At the PBEsol level, Fe1 Mn1 Ni1 Pd1 [Pmm2] shows an average volume per atom of 12.5 Å^3/atom.

According to PET-OMAD-S (machine-learned potential), B1 N6 Sc5 [P3m1] has an average volume per atom of 12.9 Å^3/atom.

According to PET-OMat-S (machine-learned potential), rocksalt hafnium(III) nitride has an average volume per atom of 11.6 Å^3/atom. Measurements on it find a volume of 11.53 Å³/atom (diffraction).

At the PET-OMAD-S+D3(BJ) (machine-learned potential) level, ScGaN2 [R-3m] shows an average volume per atom of 10.1 Å^3/atom.